DFT (r2SCAN) gives Sr4As2O (I4/mmm) an ion-clamped dielectric constant (r²SCAN) of 6.70.

Experiment gives BaZrO3 (Pm-3m) an electronic permittivity of 4. DFT (r2SCAN) predicts that cubic perovskite barium zirconate has an ion-clamped dielectric constant (r²SCAN) of 4.49.

DFT (r2SCAN) gives orthorhombic K$_{2}$NaBP$_{2}$ (Immm) an ion-clamped dielectric constant (r²SCAN) of 4.32.

DFT (r2SCAN) predicts that wurtsalt ZnZrN$_{2}$ has an ion-clamped dielectric constant (r²SCAN) of 7.94.

In experiments on TeO2 (alpha, tetragonal paratellurite, P41212), the electronic permittivity is 5.38 (single crystal, along c, 300 K, FT-IR reflectance). DFT (r2SCAN) gives orthorhombic tellurium dioxide (Fdd2) an ion-clamped dielectric constant (r²SCAN) of 4.40.

DFT (r2SCAN) predicts that orthorhombic Rb$_{2}$MgH$_{4}$ (Pnma) has an ion-clamped dielectric constant (r²SCAN) of 2.71.

DFT (r2SCAN) predicts that tetragonal KLiMgS$_{2}$ (I$\bar{4}$m2) has an ion-clamped dielectric constant (r²SCAN) of 3.49.

DFT (r2SCAN) predicts that orthorhombic Sc$_{2}$WO$_{6}$ (Pbcn) has an ion-clamped dielectric constant (r²SCAN) of 5.05.

DFT (r2SCAN) predicts that tetragonal Cs$_{2}$Sr$_{2}$BiAs (P4mm) has an ion-clamped dielectric constant (r²SCAN) of 5.79.

DFT (r2SCAN) gives α-PbO2-type calcium chloride an ion-clamped dielectric constant (r²SCAN) of 2.72.

DFT (r2SCAN) predicts that cubic Rb$_{2}$RhInH$_{6}$ (Fm$\bar{3}$m) has an ion-clamped dielectric constant (r²SCAN) of 9.51.

DFT (r2SCAN) predicts that trigonal CaIn$_{4}$P$_{4}$ (P$\bar{3}$m1) has an ion-clamped dielectric constant (r²SCAN) of 10.53.

DFT (r2SCAN) predicts that trigonal SrBeAsH (P3m1) has an ion-clamped dielectric constant (r²SCAN) of 7.74.

DFT (r2SCAN) predicts that orthorhombic Ba$_{3}$In$_{2}$N$_{4}$ (Pnna) has an ion-clamped dielectric constant (r²SCAN) of 6.71.

DFT (r2SCAN) predicts that matlockite-type bismuth oxychloride has an ion-clamped dielectric constant (r²SCAN) of 5.54.

DFT (r2SCAN) predicts that monoclinic Cs$_{2}$NbO$_{3}$F (Cm) has an ion-clamped dielectric constant (r²SCAN) of 3.61.

DFT (r2SCAN) predicts that trigonal LiBaAgS$_{2}$ (P3m1) has an ion-clamped dielectric constant (r²SCAN) of 5.34.

DFT (r2SCAN) predicts that orthorhombic lithium thiophosphate (Pmn2$_{1}$) has an ion-clamped dielectric constant (r²SCAN) of 3.87.

DFT (r2SCAN) predicts that SnAs2S (Pmn21) has an ion-clamped dielectric constant (r²SCAN) of 14.41.

DFT (r2SCAN) gives monoclinic Li$_{2}$AgBiSe$_{3}$ (Cc) an ion-clamped dielectric constant (r²SCAN) of 7.56.

DFT (r2SCAN) gives rhombohedral AuScS$_{2}$ (R$\bar{3}$m) an ion-clamped dielectric constant (r²SCAN) of 7.28.

DFT (r2SCAN) predicts that monoclinic SrGa$_{2}$I$_{4}$ (C2/m) has an ion-clamped dielectric constant (r²SCAN) of 5.64.

DFT (r2SCAN) gives trigonal LuCd$_{2}$InS$_{4}$ (P$\bar{3}$m1) an ion-clamped dielectric constant (r²SCAN) of 6.69.

DFT (r2SCAN) gives orthorhombic (SCl$_{2}$)(Br$_{2}$) (Pmmn) an ion-clamped dielectric constant (r²SCAN) of 7.06.